First-principles data

crystal  space group  system  theory  calculated bandgap [eV]  lab value
Pt₃W₄  I4mm, tetragonal  -  revPBE  0.00  -
La2CaMoO6  R-3  -  DFT (PBE)  0.00  -
Al₂GaN₃  P3m1, trigonal  -  GW (G₀W₀@LDA)  4.22  Al2GaN3 (alloy, P63mc): band gap 4.87 eV (film, optical transmittance and reflectance)
ordered Ga₀.₇₅Al₀.₂₅N  Cm, monoclinic  +2% biaxial strain in the (001) plane  GLLB-SC  3.23  Ga0.75Al0.25N (alloy, P63mc): band gap 3.95 eV (film, 106 nm, 300 K, spectroscopic ellipsometry)
SnPtS2Se2  P2/m  -  B3LYP  1.28  -
CaCN₂  R3̄m, rhombohedral  +1.5% shear strain between [0001] and [1-100]  GLLB-SC  6.62  -
HfGeSi  Fdd2, orthorhombic  -  DFT (PBE)  0.00  -
TiSi2O6  C222  -  HSEsol  5.79  -
rhombohedral YOF  R-3m  -  HSE03  6.40  band gap 7.2 eV (powder)
ordered Cs₀.₅K₀.₅Cl  R3̄m, rhombohedral  +0.5% biaxial strain in the (0001) plane  PBE0@PBE  7.09  -
zinc-blende Si₀.₅Ge₀.₅  -  +2.4% biaxial strain in the (110) plane, other dimensions held  GW (G₀W₀@PBE)  0.92  Si0.5Ge0.5 (alloy, amorphous): optical gap 1.45 eV (film, hydrogenated a-Si,Ge:H, about 50 at.% Ge, glow discharge, Tauc plot)
AgInCu  I4mm, tetragonal  on the lattice of CuInSn  DFT (PBE)  0.00  -
ZnCs₃Br₅  I4/mcm, tetragonal  -  r2SCAN meta-GGA  4.37  -
Sc₄YN₅  I4/m, tetragonal  +1% biaxial strain in the (110) plane  HSE06 hybrid DFT  0.92  -
Sn₂Cs₂Cl₃Br₃  P4̄m2, tetragonal  +3.6% uniaxial strain along [100], other dimensions held  HSE06@PBE  1.45  unstrained CsSnCl1.5Br1.5 (alloy, Pm-3m): band gap 2.26 eV (diffuse reflectance)
HgPbSeTe  P3m1, trigonal  -  GLLB-SC  0.43  -